Calculated properties

1. triclinic NO19V8 (P1): HSE06+D3(BJ) theoretical maximum gap around the Fermi energy 2.375 eV, theoretical HOMO-LUMO energy gap ΔE_HL 2.375 eV, largest on-site spin moment 0.647 μB
2. trigonal MgS5SeZn5 (P3m1), P-for-Se substitution (P_Se), 1/4 substitution: r2SCAN a-axis lattice constant 3.857 Å, c lattice constant 19.06 Å, ⟨d⟩ from the doped site to its 4 NNs 2.317 Å, volumetric strain based on volume per atom -0.607 %
3. tetragonal B4Y (P4/mbm), Lu-for-Y substitution (Lu_Y), 1/8 substitution: PBEsol density of states N(E) averaged over approximately E_F ± 0.4 eV 0.115 states/eV per atom
4. tetragonal BiPd5Se2 (I4/mmm), sheet, 1-layer-thick film: r2SCAN+SOC (remark: doubtful: it includes the strain energy of another functional's geometry) formation energy -0.22 eV atom⁻¹
5. orthorhombic Ni2Pt3Sc (Cmmm): PBEsol density of states N(E) averaged over approximately E_F ± 0.4 eV 0.944 states/eV per atom
6. tetragonal AuCuNi2 (I-4m2), (100) slab, 7.3 Å thick: HSE06 theoretical band gap 0.00 eV
7. TbZrSb (I4/mmm), (100) surface, 4.2 Å film: SevenNet-0 (machine-learned potential) surface energy γ 1.04 J/m^2
8. cubic AlO6Sr2Ti (Fm-3m), neutral O vacancy defect (Vac_O), 40 atoms per supercell: MS1 density of states N(E) averaged over approximately E_F ± 0.4 eV 0.303 states/eV per atom
9. monoclinic Sb2Se3 (P21/m), (010) slab, 8.0 Å thick: optB88-vdW ionisation energy 5.26 eV [measured: Sb2Se3 (orthorhombic, Pbnm setting, Pnma): ionisation energy = 5.13 eV ((100) face, XPS valence band edge and secondary electron cut-off)]
10. monoclinic Cu2LaLuO5 (Cm): HSE06 (remark: doubtful: it includes the strain energy of another functional's geometry) mixing enthalpy with respect to C2/m La2Cu2O5 and C2/m Lu2Cu2O5 11.29 meV atom⁻¹
11. δ′-NTi2, Ta-for-Ti substitution (Ta_Ti), 1/20 substitution: r2SCAN density of states N(E) averaged over approximately E_F ± 0.4 eV 0.465 states/eV per atom
12. rhombohedral Mg2Pd3Sn2 (R3m), (11-20) slab, 4.5 Å thick: PBEsol density of states N(E) averaged over approximately E_F ± 0.2 eV 0.502 states/eV per atom
13. La4SbP2Se (P2/m), As substituting for P (site 1 of 2), 1 in 8: r2SCAN substitution energy -0.03 eV
14. rhombohedral CoCu3Ni (R3m), (11-20) slab, 5.0 Å thick: AM05 work function Φ 4.20 eV
15. trigonal Ba3FeO9Sn2 (P-3m1), Ca-for-Ba substitution (Ca_Ba) (site 2 of 2), 1/9 substitution: HSE06 net spin magnetic moment per cell 12 μB, largest on-site spin moment 3.758 μB
16. cubic PdV2 (Fd-3m), neutral N interstitial (N_i), supercell size: 24 atoms, chemical potential limit: Pd-rich: PBEsol E_form 0.17 eV
17. orthorhombic AgCa2Sn4Zn3 (C222), Bi-for-Sn substitution (Bi_Sn) (site 3 of 3), 1/12 substitution: optPBE-vdW density of states N(E) averaged over approximately E_F ± 0.4 eV 0.240 states/eV per atom
18. orthorhombic GaInNSb (Pmn21), (100) slab, 5.7 Å thick: PBEsol surface energy γ 0.54 J/m^2
19. trigonal AuNiSbSn (P3m1): MS-B86bl density of states N(E) averaged over approximately E_F ± 0.4 eV 0.437 states/eV per atom
20. tetragonal Al3Fe2 (I4/mmm): MACE-MPA-0 (machine-learned potential) G_VRH 97.89 GPa, Hill-averaged Young's modulus 240.9 GPa, c11 228.0 GPa, c12 118.4 GPa, c13 105.2 GPa, c33 228.6 GPa
21. rock-salt GaN (Fm-3m), (110) slab, 10.5 Å thick: HSE06 theoretical direct gap E_g,dir 0.847 eV [measured: bulk GaN (P63mc): band gap = 3.36 eV (300 K, direct)]
22. trigonal CoIn8 (P31m), neutral In vacancy defect (Vac_In) (next to 9 In), 27 atoms per supercell: r2SCAN mean outward relaxation of the nearest neighbours around the defect -0.106 Å, max. displacement of host atoms 0.188 Å
23. monoclinic SSb6Te8 (Cm), sheet, 2L: rVV10 (remark: doubtful) ionisation energy 5.26 eV
24. monoclinic HgS2Zr (C2/c), (100) slab, 12.4 Å thick: PBEsol surface energy γ 0.36 J/m^2